Simulation summary

cubic perovskite CsSnCl3 was studied in WC, where its volume equals 33.5 Å³ per atom. In experiments on it, the volume is 33.35 Å³/atom (diffraction).
A free-standing 2D crystal of BiSnSbS4 was studied in PBEsol, where its electron effective mass equals 0.15 m0.
KLiTaNbO6 (R3, no. 146) was studied in PBEsol, where its enthalpy of formation equals -2.64 eV/atom.
Ba2VRuO6 (P4/mmm, no. 123) (+3.6% shear strain between [100] and [001]) was studied in HSE06 (remark: doubtful), where its maximum spin magnetic moment on a single atom equals 1.506 Bohr magnetons.
IrCu (Cmmm, no. 65) was studied in r2SCAN+rVV10, where its mean density of states in a window of roughly ±0.2 eV centred on EF equals 0.947 states/eV per atom and its mean magnitude of the group velocity on the Fermi surface equals 4.352 10⁵ m/s.
Y2GaAl3N6 (Cm, no. 8) was studied in PBEsol, where its electron effective mass equals 0.29 m0.
Within SCAN, YNbO4 (P-4m2, no. 115) (remark: doubtful: it includes the strain energy of another functional's geometry) is found to have an enthalpy of formation of -3.31 eV/atom.
Mg6SeTe5 (Cmmm) (+0.8% biaxial strain in the (001) plane) was studied in r2SCAN, where its volume equals 25.6 Å³ per atom.
BaPbH6 (R-3m, no. 166) (at 12 GPa) was studied in PBEsol, where its a equals 6.639 Å, its unit cell dimension c equals 6.584 Å, its ρ equals 6.950 g cm⁻³, its mean NN distance equals 1.970 Å, its shortest Ba–neighbor distance in the first coordination shell equals 2.397 Å and its first-shell Ba bond distance (max.) equals 2.498 Å.
Within PBEsol, GaAl5P3As3 (P3m1, no. 156) is found to have a C13 of 41.17 GPa, a C33 of 154.2 GPa, a C44 of 38.03 GPa, a VRH Poisson's ratio of 0.267, a Vickers hardness (empirical model) of 6.536 GPa and an aggregate compressional wave velocity VP of 6.378 km s⁻¹.
Within GLLB-SC, Be2MgZn2O5 (Cm, no. 8) (+3% biaxial strain in the (001) plane) is found to have an electron effective mass of 0.43 m0.
Sc2InN3 (Immm, no. 71) (-1% uniaxial strain along [010]) was studied in LDA (remark: doubtful: it includes the strain energy of another functional's geometry), where its E_strained − E_unstrained equals -2.366 meV atom⁻¹.
MgGeN2 (R-3m) was studied in PBE (remark: without LO-TO splitting), where its maximum zone-center phonon frequency (no LO-TO splitting) equals 919 cm^-1.
Within rev-vdW-DF2, BiRu2AsO6 (R3) is found to have a calculated band gap Eg of 0.00 eV.
A free-standing 2D crystal of PtS was studied in r2SCAN, where its mean density of states in a window of roughly ±0.2 eV centred on EF equals 0.510 states/eV per atom.
Within rigid-ion Morse (force field), Mg2TiSiO6 (R3, no. 146) (+2.4% uniaxial strain along [11-20], other dimensions held) is found to have an E_strained − E_unstrained of 6.213 meV atom⁻¹ and a longitudinal stress in uniaxial tension (+) or compression (−) of 8.391 GPa.
AgNa4Cl5 (Immm) was studied in PBEsol, where its a equals 3.951 Å, its b-axis length equals 5.561 Å, its unit cell dimension c equals 19.56 Å, its ρ equals 2.914 g cm⁻³, its mean NN distance equals 2.760 Å and its shortest Cl–neighbor distance in the first coordination shell equals 2.733 Å.
Al3As2Sb (P3m1, no. 156) was studied in PBEsol, where its volume equals 25.0 Å³ per atom.
Within PBE, BaAl2SnO6 (R32) is found to have a volume of 11.5 Å³ per atom.
Within rev-vdW-DF2, Ti3Bi (P6_3/mmc, no. 194) is found to have a mean density of states in a window of roughly ±0.2 eV centred on EF of 1.513 states/eV per atom.
W2Mo5 (C2/m) (-0.5% uniaxial strain along [001]) was studied in PBEsol, where its first-shell Mo bond distance (max.) equals 2.729 Å and its mean lateral strain ε_lat equals 0.159 %.
Ta5P6 (P63/mcm) was studied in PBE (remark: doubtful: it includes the strain energy of another functional's geometry), where its enthalpy of formation equals -0.61 eV/atom.
Within PBEsol, B27 FeB (+1.6% biaxial strain in the (001) plane, other dimensions held) is found to have a mean density of states in a window of roughly ±0.2 eV centred on EF of 0.819 states/eV per atom, a spin polarisation of the electronic states near the Fermi level of -72.99 %, a maximum spin magnetic moment on a single atom of 1.221 Bohr magnetons, an E_strained − E_unstrained of 8.013 meV atom⁻¹ and an average in-plane stress (tensile positive) of 10.53 GPa. In the lab, unstrained FeB (Pnma) shows an ordered moment of 1.1 μB (for Fe, 4 K, magnetisation).
PbC2O4 (P-1, no. 2) (+1% biaxial strain in the (001) plane) was studied in rev-vdW-DF2, where its a equals 5.591 Å, its b-axis length equals 5.725 Å, its unit cell dimension c equals 6.771 Å, its ρ equals 5.279 g cm⁻³, its mean NN distance equals 1.440 Å and its shortest C–neighbor distance in the first coordination shell equals 1.260 Å.
Within PBE, Pd4VSi (Pmmn, no. 59) (remark: not the ground state) is found to have a mean density of states in a window of roughly ±0.4 eV centred on EF of 0.885 states/eV per atom, a spin polarisation of the electronic states near the Fermi level of 43.67 % and a maximum spin magnetic moment on a single atom of 1.349 Bohr magnetons.
A free-standing 2D crystal of PtSSe was studied in r2SCAN, where its lowest zone-center optical phonon frequency (negative if imaginary) equals 208.6 cm^-1.
Ag (Fm-3m) (at 6 GPa) was studied in TPSS, where its calculated band gap Eg equals 0.00 eV. When Ag (Fm-3m) at ambient pressure is measured, the band gap is 0 eV (a metal, no gap).
Ga3AlP3As (Cm, no. 8) (-1.5% biaxial strain in the (001) plane) was studied in PBE, where its directionally averaged hole effective mass (harmonic mean) equals 0.214 m0, its E_strained − E_unstrained equals 4.663 meV atom⁻¹ and its average in-plane stress (tensile positive) equals -2.264 GPa.
Within PBEsol+D3, rock-salt ZnO (Fm-3m, no. 225) is found to have a vt (polycrystal) of 3.527 km s⁻¹ and a Debye temperature from elastic constants of 555.1 K. Experimentally, ZnO (P63mc) has a transverse speed of sound of 2.84 km/s (Voigt-Reuss-Hill average of measured elastic constants) and a Debye temperature of 416 K.
ordered CdSe0.4Te0.6 (R3m, no. 160) (+2.25% shear strain between [1-100] and [11-20]) was studied in PBEsol+D3, where its E_strained − E_unstrained equals 0.655 meV atom⁻¹ and its shear stress equals 0.324 GPa.
ordered Ta1.5Nb0.5O5 (Amm2, no. 38) (-2.4% biaxial strain in the (001) plane) was studied in PET-OMAD-S+D3(BJ) (machine-learned potential), where its volume equals 16.4 Å³ per atom.
Within PBE, SrHfO3 (Cmcm, no. 63) (+1% uniaxial strain along [100]) (remark: doubtful) is found to have a directionally averaged hole effective mass (harmonic mean) of 1.792 m0.